Calculated properties

With HSE06, we obtain for In31AgP32 (P-43m, no. 215) a theoretical band-gap energy of 0.00 eV.

With HSE06, we obtain for sulvanite-type TaCu3S4 (P-43m, no. 215) a theoretical band-gap energy of 2.93 eV. In the lab, it shows a band gap of 2.83 eV (powder, optical spectroscopy).

With HSE06, we obtain for Mn2LiI6 (C2/m, no. 12) a theoretical band-gap energy of 0.00 eV.

With HSE06, we obtain for WSn2O5 (P21/c, no. 14) a theoretical band-gap energy of 2.86 eV.